Compound & Symmetry & System & experiment & Method & Remark & Result \\
\hline
ordered CdS$_{0.5}$Se$_{0.5}$ & P$\bar{1}$ & - & - & PBEsol & - & cell parameter a 3.895 Å; cell parameter along the b axis 7.793 Å; c lattice constant 8.729 Å \\
WAlO$_{4}$ & C2/m & $\mathrm{Pd_{Al}}$ center, site fraction 1/8 & - & r²SCAN & - & cell parameter a 9.146 Å; cell parameter along the b axis 5.766 Å; c lattice constant 4.578 Å; average distance from the dopant site to its 6 nearest neighbors 2.057 Å; change in average atomic volume 1.577 % \\
CuAuO$_{2}$ & P6$_{3}$/mmc & $\mathrm{S_{O}}$ center, site fraction 1/16 & - & r²SCAN & - & cell parameter a 3.015 Å; c lattice constant 12.29 Å; average distance from the dopant site to its 4 nearest neighbors 2.188 Å; change in average atomic volume 3.261 % \\
wurtzite beryllia & P6$_{3}$mc & $\mathrm{Ge_{O}}$ center, site fraction 1/24 & - & HSE06 & - & cell parameter a 2.726 Å; c lattice constant 4.476 Å; average distance from the dopant site to its 4 nearest neighbors 2.066 Å; change in average atomic volume 5.539 % \\
ordered PbSe$_{0.8}$Te$_{0.2}$ & I4/mmm & - & - & HSE06 & - & cell parameter a 4.422 Å; c lattice constant 31.19 Å; density 8.057 g cm⁻³; average nearest-neighbor distance ⟨d$_{NN}$⟩ 3.074 Å; shortest nearest-neighbor distance 3.043 Å \\
orthorhombic copper germanate & - & $\mathrm{Zn_{Cu}}$ center, site fraction 1/6 & - & r²SCAN+rVV10 & not the ground state & cell parameter a 8.189 Å; cell parameter along the b axis 2.948 Å; c lattice constant 4.817 Å; average distance from the dopant site to its 4 nearest neighbors 1.975 Å; change in average atomic volume -0.231 % \\
Sr2GaTaO6 & Fm-3m & - & - & HSE06 & - & cell parameter a 7.888 Å \\
WO3 & P-421m & Bi substituting for W, 25% Bi & - & PBEsol & - & cell parameter a 7.793 Å; c lattice constant 3.876 Å; average distance from the dopant site to its 6 nearest neighbors 2.057 Å; change in average atomic volume 5.421 % \\
SrAgSi & I$\bar{4}$m2 & $\mathrm{Pd_{Ag}}$ center, site fraction 1/10 & - & r²SCAN & - & cell parameter a 4.468 Å; c lattice constant 15.02 Å; average distance from the dopant site to its 3 nearest neighbors 2.540 Å; change in average atomic volume -0.518 % \\
SnPSe$_{3}$ & P2$_{1}$/c & $\mathrm{Ga_{Sn}}$ center, site fraction 1/8 & - & r²SCAN & - & cell parameter a 7.147 Å; cell parameter along the b axis 7.707 Å; c lattice constant 12.17 Å; average distance from the dopant site to its 10 nearest neighbors 3.278 Å; change in average atomic volume -1.241 % \\
Ga7Te10 & R32 & Si substituting for Te (site 5 of 5), 1 in 20 & - & HSE06 & - & cell parameter a 14.47 Å; c lattice constant 18.13 Å; average distance from the dopant site to its 3 nearest neighbors 2.414 Å; change in average atomic volume 0.179 % \\
LaYIrZn & F$\bar{4}$3m & $\mathrm{Gd_{La}}$ center, site fraction 1/8 & - & PBEsol & - & cell parameter a 7.036 Å; average distance from the dopant site to its 8 nearest neighbors 2.977 Å; change in average atomic volume -0.809 % \\
Hf3Mn2Ir & P4/mmm & Cr substituting for Mn, 1 in 8 & - & r²SCAN & - & cell parameter a 3.193 Å; c lattice constant 9.594 Å; average distance from the dopant site to its 8 nearest neighbors 2.787 Å; change in average atomic volume 0.835 % \\
pentatantalum trisilicide & Fmmm & $\mathrm{Ni_{Si}}$ center (9-fold site), site fraction 1/12 & - & r²SCAN & - & cell parameter a 9.210 Å; cell parameter along the b axis 9.208 Å; c lattice constant 11.90 Å; average distance from the dopant site to its 9 nearest neighbors 2.561 Å; change in average atomic volume -0.121 % \\
Ag3In4Sn & P3m1 & - & - & r²SCAN & - & cell parameter a 3.186 Å; c lattice constant 20.82 Å \\
PdAu$_{5}$Cu$_{4}$ & Cmmm & - & - & r²SCAN & doubtful: the k-mesh, or the interpolation on it, may be too coarse & cell parameter a 4.009 Å; cell parameter along the b axis 18.53 Å; c lattice constant 4.003 Å \\
CuAu-ordered copper aluminum sulfide & - & - & - & HSE06 & - & cell parameter a 3.713 Å; c lattice constant 5.401 Å \\
VPdNi$_{4}$ & F$\bar{4}$3m & - & - & r²SCAN & - & cell parameter a 6.526 Å \\
La$_{2}$Ir$_{4}$InAs$_{3}$ & P$\bar{4}$m2 & $\mathrm{Si_{As}}$ center (8-fold site), site fraction 1/12 & - & r²SCAN & - & cell parameter a 4.209 Å; c lattice constant 10.86 Å; average distance from the dopant site to its 8 nearest neighbors 2.763 Å; change in average atomic volume -0.366 % \\
sphalerite zinc(II) selenide & - & $\mathrm{Pb_{Zn}}$ center, x_Pb = 3.7% & - & r²SCAN & - & cell parameter a 5.710 Å; average distance from the dopant site to its 4 nearest neighbors 2.837 Å; change in average atomic volume 2.355 % \\
Mn$_{2}$SnS$_{4}$ & Cmmm & $\mathrm{Br_{S}}$ center (5-fold site), site fraction 1/16 & - & r²SCAN & - & cell parameter a 7.467 Å; cell parameter along the b axis 10.37 Å; c lattice constant 3.685 Å; average distance from the dopant site to its 5 nearest neighbors 2.837 Å; change in average atomic volume 1.406 % \\
RbYO$_{2}$ & R$\bar{3}$m & - & a = 3.48, c = 19.5 Å (α-NaFeO2 type) & PBEsol & - & cell parameter a 3.462 Å; c lattice constant 19.34 Å \\
Pd$_{3}$Se$_{4}$ & I4$_{1}$/amd & $\mathrm{Te_{Se}}$ center, site fraction 1/16 & - & r²SCAN & - & cell parameter a 7.477 Å; c lattice constant 10.63 Å; average distance from the dopant site to its 4 nearest neighbors 2.629 Å; change in average atomic volume 1.288 % \\
PbGe$_{2}$Br$_{6}$ & R$\bar{3}$m & - & - & r²SCAN+rVV10 & - & cell parameter a 4.101 Å; c lattice constant 57.35 Å \\
Sc$_{2}$AsTe & P6$_{3}$/mmc & - & - & r²SCAN & - & cell parameter a 3.976 Å; c lattice constant 13.35 Å; density 5.315 g cm⁻³; average nearest-neighbor distance ⟨d$_{NN}$⟩ 2.775 Å; shortest nearest-neighbor distance 2.706 Å \\
Y2Co2Ga & C2/m & Pb substituting for Ga, 1 in 6 & - & PBEsol & - & cell parameter a 3.717 Å; cell parameter along the b axis 13.05 Å; c lattice constant 3.844 Å; average distance from the dopant site to its 2 nearest neighbors 2.758 Å; change in average atomic volume 1.944 % \\
MoPt$_{2}$Si$_{3}$ & Pmc2$_{1}$ & - & a = 3.484, b = 9.151, c = 5.482 Å (293 K, diffraction, on the paper's own axes) & r²SCAN & - & cell parameter a 3.491 Å; cell parameter along the b axis 9.200 Å; c lattice constant 5.497 Å \\
Mg3RhPd2Ga3 & P-62m & - & - & r²SCAN & - & cell parameter a 7.299 Å; c lattice constant 3.125 Å \\
Ba$_{3}$FeO$_{4}$ & R$\bar{3}$c & $\mathrm{Cu_{Fe}}$ center, site fraction 1/4 & - & r²SCAN & - & cell parameter a 7.871 Å; c lattice constant 16.75 Å; average distance from the dopant site to its 3 nearest neighbors 1.867 Å; change in average atomic volume -0.475 % \\
TiNbAl & P6$_{3}$/mmc & - & - & r²SCAN & - & cell parameter a 4.607 Å; c lattice constant 5.441 Å; density 5.571 g cm⁻³; average nearest-neighbor distance ⟨d$_{NN}$⟩ 2.680 Å; shortest nearest-neighbor distance 2.660 Å \\
Sc4HfCu5 & P4/mmm & - & - & r²SCAN & - & cell parameter a 3.225 Å; c lattice constant 16.30 Å; density 6.626 g cm⁻³; average nearest-neighbor distance ⟨d$_{NN}$⟩ 2.788 Å; shortest nearest-neighbor distance 2.759 Å \\
NaHgPbSb & F$\bar{4}$3m & $\mathrm{Sn_{Sb}}$ center, site fraction 1/8 & - & r²SCAN & - & cell parameter a 7.681 Å; average distance from the dopant site to its 8 nearest neighbors 3.353 Å; change in average atomic volume -0.559 % \\